Ga<sub>2</sub>AlInO<sub>6</sub> [R3], neutral In-on-Ga antisite defect (site 1 of 2), 40-atom simulation cell by HSE06@PBE -> calculated largest energy gap near the Fermi level 4.251 eV, calculated HOMO-LUMO gap 4.251 eV
Mg<sub>2</sub>ZnO<sub>3</sub> [P-3m1], Cu dopant on a Zn site, 1 of 6 replaced by HSE06 -> calculated largest energy gap near the Fermi level 3.260 eV, calculated HOMO-LUMO gap 3.260 eV, net μ<sub>spin</sub> per cell 1 μB, highest spin moment of any atom 0.759 μB
Zn<sub>4</sub>SnSiO<sub>8</sub> [I-4], Ga dopant on a Zn site, 1 of 8 replaced by PBEsol -> calculated largest energy gap near the Fermi level 1.485 eV, calculated HOMO-LUMO gap 0.000 eV
Cd<sub>5</sub>HgS<sub>6</sub> [P3m1], neutral S vacancy (site 2 of 6), 36-atom simulation cell by r²SCAN+rVV10 -> calculated largest energy gap near the Fermi level 1.224 eV, calculated HOMO-LUMO gap 1.224 eV
MgCdZnTe<sub>3</sub> [P3m1], Bi dopant on a Te site (next to 4 Cd), 1 of 18 replaced by r2SCAN (remark: doubtful: the moment doesn't fit the electron count, so bands are partly filled on this k-mesh) -> calculated largest energy gap near the Fermi level 0.964 eV, calculated HOMO-LUMO gap 0.000 eV
GeSi3 [P3m1] by HSE06 (remark: doubtful: the step to a band edge, which was taken from another method's bands, may not hold here) -> calculated largest energy gap near the Fermi level 1.115 eV, calculated HOMO-LUMO gap 1.115 eV
Sr<sub>3</sub>BPO<sub>3</sub> [P6<sub>3</sub>/mmc], S dopant on a P site, doped with 12.5% sulfur by r2SCAN -> calculated largest energy gap near the Fermi level 2.373 eV, calculated HOMO-LUMO gap 0.000 eV
TiGeO<sub>4</sub> [Cmmm] by HSE06 -> calculated largest energy gap near the Fermi level 2.913 eV, calculated HOMO-LUMO gap 2.913 eV
TlBiSe<sub>2</sub> [R-3m], neutral Se vacancy, 28-atom simulation cell by PBE0 -> calculated largest energy gap near the Fermi level 1.718 eV, calculated HOMO-LUMO gap 1.718 eV
Ruddlesden-Popper Ba2PbO4 [I4/mmm], Cl substituting for O (next to 2 Pb), 12.5% Cl by PBEsol -> calculated largest energy gap near the Fermi level 0.691 eV, calculated HOMO-LUMO gap 0.000 eV; vs measured: undoped Ba2PbO4 (tetragonal, I4/mmm): band gap 1.7 eV (powder)
ScInAl2O6 [P-3m1], Zn substituting for Al, 1 in 6 by HSE06 -> calculated largest energy gap near the Fermi level 3.919 eV, calculated HOMO-LUMO gap 0.462 eV, net μ<sub>spin</sub> per cell 1 μB, highest spin moment of any atom 0.271 μB
HfO<sub>2</sub> [Pca2<sub>1</sub>] by HSE03 -> calculated largest energy gap near the Fermi level 5.838 eV, calculated HOMO-LUMO gap 5.838 eV; vs measured: HfO2 (phase not stated): band gap 5.8 eV